{"compound": "MgTaNi2", "space_group": "Fm-3m", "system": "on the lattice of MgTaRu2", "method": "DFT-PBEsol", "net moment [μB/atom]": 0.00}
{"compound": "B2 RuV", "space_group": "Pm-3m, cubic", "system": "-2% (111) biaxial strain", "measured": "unstrained RuV (CsCl type, Pm-3m): band gap 0 eV (a metal, no gap)", "method": "HISS", "theoretical band gap [eV]": 0.00}
{"compound": "rhombohedral Ta2CAs", "space_group": "R3m, rhombohedral", "method": "mBEEF", "energy of formation [eV/atom]": -0.53}
{"compound": "tetragonal MgLiKTe2", "space_group": "I-4m2, tetragonal", "method": "DFT-PBEsol", "lowest optical phonon at the zone centre (negative if imaginary) [cm⁻¹]": 60.59, "mean electronic relative permittivity": 5.147, "mean lattice thermal conductivity at 300 K [W/(m K)]": 0.895, "lattice thermal conductivity along the c axis at 300 K [W/(m K)]": 0.585, "mean lattice thermal conductivity at 300 K with a single isotope of each element [W/(m K)]": 0.925, "long-wavelength refractive index (mean over directions)": 2.269}
{"compound": "rhombohedral NiGeO3", "space_group": "R3c, rhombohedral", "method": "DFT-r2SCAN", "remark": "not the ground state", "net moment [μB/atom]": 0.40}
{"compound": "ilmenite magnesium titanium trioxide", "system": "under uniaxial strain of -4.5% in the [0001] direction, other dimensions fixed", "method": "DFT-r2SCAN", "mean distance to the nearest neighbour [Å]": 1.893, "shortest distance from Mg to its first shell of neighbours [Å]": 2.006, "longest distance from Mg to its first shell of neighbours [Å]": 2.108}
{"compound": "orthorhombic magnesium orthogermanate (Mg2GeO4)", "space_group": "Fddd, orthorhombic", "measured": "Mg2GeO4 (Fd-3m): volume 10.01 Å³/atom (diffraction)", "method": "DFT-r2SCAN", "volume [Å³/atom]": 11.1}
{"compound": "hexagonal Al2Ni3Ca", "space_group": "P6/mmm, hexagonal", "method": "PBEsol+DMFT", "largest lasting moment of a d shell in the paramagnet [μB]": 0.029, "largest instantaneous moment of a d shell [μB]": 0.942, "mass enhancement of the quasiparticles": 1.168}
{"compound": "MgPd2Ag3", "space_group": "P6/mmm", "method": "DFT-r2SCAN", "energy of formation [eV/atom]": -0.07}
{"compound": "monoclinic GaIn3Sc2N6", "space_group": "C2/m, monoclinic", "method": "DFT-r2SCAN", "remark": "without LO-TO splitting", "top optical phonon [cm-1]": 624}
{"compound": "tetragonal AlNi6Zr", "space_group": "P4/mmm, tetragonal", "system": "-1.5% (110) biaxial strain", "method": "DFT-r2SCAN", "volume [Å³/atom]": 11.7}
{"compound": "GaAl5P6", "space_group": "Pmm2", "method": "DFT-r2SCAN", "shear modulus (Hill average) [GPa]": 53.23, "Young's modulus (Hill average) [GPa]": 133.6, "Poisson's ratio (Hill average)": 0.255, "Vickers hardness (empirical estimate) [GPa]": 8.037, "longitudinal speed of sound in a polycrystal [km/s]": 7.824}